Na3Cu(NO3)(P2O7)·3H2O (P21/m): calculated and measured properties

Volume
- measured: 10.88 Å³/atom (150 K, diffraction)
- calculated, r2SCAN+U: 10.79 Å³/atom
- calculated, r2SCAN meta-GGA: 10.78 Å³/atom